{"compound": "CuPt-ordered In2PAs", "space_group": "R3m", "method": "HSE06", "calculated minimum direct band gap [eV]": 0.562}
{"compound": "orthorhombic intermetallic NbW", "space_group": "#65", "method": "HSE06", "calculated band-gap energy [eV]": 0.00}
{"compound": "3R-CuO2Y", "system": "(0001) plane strained biaxially by +2%", "method": "PET-OMAD-S+D3(BJ) (machine-learned potential)", "energy difference ΔE with respect to the unstrained lattice [meV/atom]": 7.300, "direction-averaged in-plane stress σ_ip (positive for tension) [GPa]": 3.839}
{"compound": "trigonal Be4Cd2Se3Te3", "space_group": "#156", "method": "SG4", "E_f [eV per atom]": -0.38}
{"compound": "monoclinic O8Pb3Sb2", "space_group": "#12", "system": "(001) plane strained biaxially by +3%", "method": "r2SCAN+rVV10", "m_e* [mₑ]": 0.39}
{"compound": "monoclinic intermetallic NbPtAg3Pd", "space_group": "#6", "system": "ordered variant in Amm2", "method": "LDA", "calculated band-gap energy [eV]": 0.00}
{"compound": "TiZrO4", "space_group": "C2/m", "method": "RS-DDH", "onset energy of strong light absorption (abs. coeff. 10/μm) [eV]": 5.306, "R(589 nm) [%]": 12.40, "refractive index at 589 nm": 2.087, "extinction coefficient k at 589 nm": 0.000, "refractive index at 193 nm": 2.544, "extinction coefficient k at 193 nm": 1.200, "experiment": "TiZrO4 (Pbcn): refractive index = 2.2 (film, at 500 nm)"}
{"compound": "cubic magnesium scandium niobium oxide (Mg2ScNbO6)", "space_group": "#225", "method": "LDA", "E_f [eV per atom]": -2.74}
{"compound": "rhombohedral lithium tantalum oxide (Li7TaO6)", "space_group": "#146", "system": "shear strain of +2.25% between the [0001] and [11-20] directions", "method": "HSE06", "calculated minimum direct band gap [eV]": 6.357, "median ħω of optical transitions [eV]": 11.31, "energy difference ΔE with respect to the unstrained lattice [meV/atom]": 1.204, "shear stress τ [GPa]": 1.876}
{"compound": "tetragonal titanium tungsten germanide (Ti2WGe2)", "space_group": "#127", "method": "PET-OMat-S (machine-learned potential)", "E_f [eV per atom]": -0.48}
{"compound": "ZnAl2O4 spinel", "space_group": "Fd-3m", "system": "+3.6% biaxial strain in the (111) plane", "method": "rigid-ion Morse (force field)", "V/N [Å³ per atom]": 9.8, "experiment": "unstrained ZnAl2O4 (Fd-3m): volume = 9.44 Å³/atom (diffraction)"}
{"compound": "triclinic aluminum indium selenide (AlIn2Se3)", "space_group": "#1", "system": "+2.4% uniaxial strain parallel to [010]", "method": "LDA", "calculated minimum direct band gap [eV]": 0.600}
{"compound": "L12 AgCu3", "space_group": "#221", "method": "r2SCAN+SOC", "remark": "doubtful: the k-mesh, or the interpolation on it, may be too coarse", "mean density of states in a window of roughly ±0.2 eV centred on E_F [states/eV per atom]": 0.328, "mean Fermi speed [10⁵ m/s]": 9.229}
{"compound": "tetragonal strontium hafnium oxide (Sr4Hf3O10)", "space_group": "#139", "method": "r2SCAN", "harmonic mean of the directional hole effective masses [mₑ]": 1.366}
{"compound": "rhombohedral InLaSeTe", "space_group": "#160", "method": "PET-OMat-S (machine-learned potential)", "Voigt–Reuss–Hill shear modulus [GPa]": 15.12, "polycrystalline Young's modulus (Hill) [GPa]": 37.67, "second-order elastic constant C11 [GPa]": 49.13, "second-order elastic constant C12 [GPa]": 13.55, "second-order elastic constant C13 [GPa]": 15.79, "second-order elastic constant C33 [GPa]": 35.22}
{"compound": "triclinic C16H11N3", "space_group": "#2", "system": "at p = 4 GPa", "method": "HLE16", "remark": "doubtful", "m_e* [mₑ]": 6.46}
{"compound": "orthorhombic lutetium copper nitride (Lu2CuN3)", "space_group": "#71", "system": "keeping the La2CuN3 lattice", "method": "PBEsol", "mean density of states in a window of roughly ±0.2 eV centred on E_F [states/eV per atom]": 0.537}
{"compound": "AlB2Mn2 MAB phase", "space_group": "#65", "method": "TASK", "mean density of states in a window of roughly ±0.2 eV centred on E_F [states/eV per atom]": 0.518, "spin polarisation of the electronic states near the Fermi level [%]": -51.73, "highest spin moment of any atom [Bohr magnetons]": 2.613, "experiment": "ordered moment = 0.71 μB (for Mn, 1.6 K, neutron powder diffraction)"}
{"compound": "orthorhombic F6NO2Pt", "space_group": "#65", "system": "+0.8% uniaxial strain parallel to [010]", "method": "r2SCAN+D3(BJ)", "mean density of states in a window of roughly ±0.2 eV centred on E_F [states/eV per atom]": 0.550, "spin polarisation of the electronic states near the Fermi level [%]": -94.52, "highest spin moment of any atom [Bohr magnetons]": 0.478, "energy difference ΔE with respect to the unstrained lattice [meV/atom]": 0.033, "uniaxial tensile stress (negative in compression) [GPa]": 0.302}
{"compound": "monoclinic C16H11BrO", "space_group": "#14", "method": "r2SCAN+D3(BJ)", "V/N [Å³ per atom]": 10.3, "experiment": "volume = 10.64 Å³/atom (153 K, diffraction)"}
{"compound": "rhombohedral vanadium cobalt nickel silicide (VCoNiSi3)", "space_group": "#160", "system": "uniaxial [1-100] strain of +2.25%, laterally clamped", "method": "HSE06", "calculated band-gap energy [eV]": 0.25}
{"compound": "monoclinic Cr2Ge4SeTe5", "space_group": "#12", "method": "PBEsol", "mass per unit volume [g/cc]": 6.550, "nearest-neighbor distance averaged over all atoms [angstrom]": 2.799, "lattice parameter a [angstrom]": 13.45, "b-axis lattice constant [angstrom]": 4.060, "lattice constant c [angstrom]": 11.44, "angle β between the conventional lattice vectors a and c [degrees]": 115.5}
{"compound": "orthorhombic scandium sulfide (Sc2S3)", "space_group": "#70", "method": "r2SCAN", "calculated minimum direct band gap [eV]": 1.409, "experiment": "band gap = 2.8 eV"}
{"compound": "monoclinic hafnium aluminum carbide (Hf2Al2C3)", "space_group": "#12", "method": "r2SCAN", "E_f [eV per atom]": -0.54}
{"compound": "rhombohedral intermetallic V2Ru3Ir3", "space_group": "#166", "system": "shear strain of +3.6% between the [0001] and [11-20] directions", "method": "HSE12s", "calculated band-gap energy [eV]": 0.00}
{"compound": "trigonal Al2B2P3Sb", "space_group": "#156", "method": "LDA", "E_f [eV per atom]": -0.08}
{"compound": "monoclinic Pt3Se4Te2", "space_group": "#8", "system": "at p = 4.5 GPa", "method": "rev-vdW-DF2", "calculated band-gap energy [eV]": 0.00}
{"compound": "tetragonal InSe2Tl", "method": "r2SCAN", "calculated band-gap energy [eV]": 1.04, "experiment": "band gap = 1.12 eV (thermal gap from electrical transport)"}
{"compound": "C15 HfMo2", "method": "PBEsol", "lowest zone-centre optic mode frequency (negative when imaginary) [1/cm]": 141.4}
{"compound": "rhombohedral tungsten aluminum carbide (W5Al2C3)", "space_group": "#166", "system": "(11-20) plane strained biaxially by -4.5%", "method": "r2SCAN", "V/N [Å³ per atom]": 12.3}
{"compound": "Sc4ZrFe5", "space_group": "P4/mmm", "system": "at 6 GPa", "method": "PBEsol", "second-order elastic constant C33 [GPa]": 248.1, "second-order elastic constant C44 [GPa]": 49.72, "highest spin moment of any atom [Bohr magnetons]": 0.891, "polycrystalline Poisson's ratio ν (Hill average)": 0.325, "longitudinal wave velocity of the polycrystalline aggregate [km/s]": 5.973, "polycrystalline shear wave velocity [km/s]": 3.038}
{"compound": "1T-MoS2", "system": "at p = 2 GPa", "method": "r2SCAN+rVV10", "mean density of states in a window of roughly ±0.2 eV centred on E_F [states/eV per atom]": 0.413, "mean Fermi speed [10⁵ m/s]": 4.062}